{"formula": "ordered Sn₀.₂₅Si₀.₂₅Ge₀.₅", "sg": "P6₃mc, hexagonal", "xc": "GGA-PBEsol", "volume [Å³/atom]": 24.9}
{"formula": "ordered In₀.₅Ga₀.₅S", "sg": "P6₃mc, hexagonal", "case": "2D form, 4 layers", "xc": "rVV10", "hole mass (harmonic mean over directions) [m_e]": 2.445}
{"formula": "2H-ScCuO₂", "case": "(112̄0) surface plane, 4.9 Å film", "xc": "PET-MAD-S 1.6 (machine-learned potential)", "surface energy [J/m2]": 1.38}
{"formula": "rhombohedral molybdenum disulphide", "case": "2D form, 2 layers", "experiment": "MoS2 (2H monolayer, P63/mmc): ionisation energy = 6.02 eV (monolayer, UPS)", "xc": "PBE+D3(BJ)", "remark": "doubtful", "ionization potential [eV]": 5.35}